DFT results

According to PBEsol+D3(BJ), SrGaAlSe₄ [#125] has an average volume per atom of 25 Å^3/atom. According to LDA, hexagonal lanthanum sesquioxide (+0.75% [1-100] uniaxial strain) has an average volume per atom of 16 Å^3/atom. Experimentally, unstrained La2O3 (Ia-3) has a volume of 18.62 Å³/atom (diffraction).